Calculations on Cl3In in C2/m with revPBE (remark: it relaxed far from the starting structure) yield a volume per atom of 39.0 Å^3/atom.

When Be2(BO3)(OH) (Pbca) is measured, the volume is 8.27 Å³/atom (diffraction). With PBE0, we obtain for Be2(BO3)(OH) in Pbca a volume per atom of 8.3 Å^3/atom.

In the lab, Pb2VO2(SeO3)2Cl (P21) shows a volume of 15.75 Å³/atom (293 K, diffraction). With PBE0, we obtain for Pb2VO2(SeO3)2Cl in P21 a volume per atom of 16.3 Å^3/atom.

Experimentally, AuCsI3 (I4/mmm) has a volume of 41.49 Å³/atom (297 K, diffraction). With RPBE, we obtain for mixed-valence perovskite AuCsI3 a volume per atom of 53.7 Å^3/atom.

Experimentally, BiO4V (I41/amd) has a volume of 14.63 Å³/atom (diffraction). With r2SCAN+D3, we obtain for tetragonal zircon BiO4V in I41/amd a volume per atom of 14.2 Å^3/atom.

In the lab, Ni2VSn (Fm-3m) shows a volume of 13.74 Å³/atom (diffraction). Calculations on Heusler Ni2VSn in Fm-3m with r2SCAN+rVV10 yield a volume per atom of 13.5 Å^3/atom.

Measurements on O4RuSr2 (I4/mmm) find a volume of 13.64 Å³/atom (diffraction). With rVV10, we obtain for layered perovskite O4RuSr2 a volume per atom of 14.1 Å^3/atom.

Experiment gives Cs2CuNbSe4 (Fddd) a volume of 33.39 Å³/atom (293 K, diffraction). With rev-vdW-DF2, we obtain for Cs2CuNbSe4 in Fddd a volume per atom of 33.0 Å^3/atom.

When Ni2Sc (Fd-3m) is measured, the volume is 13.72 Å³/atom (diffraction). With B3LYP, we obtain for Ni2Sc in Fd-3m a volume per atom of 13.8 Å^3/atom.

In experiments on CeSn3 (Pm-3m), the volume is 26.14 Å³/atom (diffraction). With RPBE, we obtain for CeSn3 in Pm-3m a volume per atom of 27.1 Å^3/atom.

In the lab, Hf5Sn3 (P63/mcm) shows a volume of 21.79 Å³/atom (diffraction). Calculations on Hf5Sn3 in P63/mcm with PBE yield a volume per atom of 22.1 Å^3/atom.

Experiment gives AlN (P63mc) a volume of 10.43 Å³/atom (diffraction). With r2SCAN, at 300 K with vibrations, we obtain for AlN a volume per atom of 10.5 Å^3/atom.

As measured, BaGa2Ge2O8 (P21/c) has a volume of 15.61 Å³/atom (diffraction). Calculations on BaGa2Ge2O8 in P21/c with HSE06+D3 yield a volume per atom of 15.4 Å^3/atom.

Measurements on Br9Rb3Sb2 (P-3m1) find a volume of 37.89 Å³/atom (diffraction). Calculations on Br9Rb3Sb2 in P-3m1 with r2SCANh yield a volume per atom of 37.1 Å^3/atom.

Experiment gives Nb (Im-3m) a volume of 18.56 Å³/atom (diffraction). Calculations on Nb with LAK yield a volume per atom of 19.0 Å^3/atom.

When N2O6Sr (Pa-3) is measured, the volume is 13.29 Å³/atom (173 K, diffraction). With HSE06+D3, we obtain for N2O6Sr in Pa-3 a volume per atom of 12.9 Å^3/atom.

As measured, Ag3CuS2 (I41/amd) has a volume of 18.41 Å³/atom (diffraction). With vdW-DF2, we obtain for jalpaite Ag3CuS2 a volume per atom of 23.1 Å^3/atom.

Experimentally, CdCsDySe3 (Cmcm) has a volume of 31.00 Å³/atom (153 K, diffraction). Calculations on CdCsDySe3 in Cmcm with r2SCAN+D4 yield a volume per atom of 31.4 Å^3/atom.

In experiments on Ga2Se3 (Cc), the volume is 24.56 Å³/atom (diffraction). Calculations on beta-Ga2Se3 in Cc with HSEsol yield a volume per atom of 24.3 Å^3/atom.

Experiment gives KAg2SbS4 (I-42m) a volume of 25.01 Å³/atom (diffraction). Calculations on KAg2SbS4 in I-42m with vdW-DF2 yield a volume per atom of 28.2 Å^3/atom.

With revPBE+D3, we obtain for YAu3 in Pmmn a volume per atom of 19.0 Å^3/atom.

With RPBE, we obtain for Heusler alloy GeRu2Ti a volume per atom of 14.3 Å^3/atom.

When O4SiZr (I41/amd) is measured, the volume is 10.99 Å³/atom (diffraction). With B3LYP, we obtain for O4SiZr in I41/amd a volume per atom of 11.1 Å^3/atom.

Experiment gives Na (Im-3m) a volume of 39.49 Å³/atom (293 K, diffraction). With vdW-DF-cx, we obtain for Na in Im-3m a volume per atom of 38.6 Å^3/atom.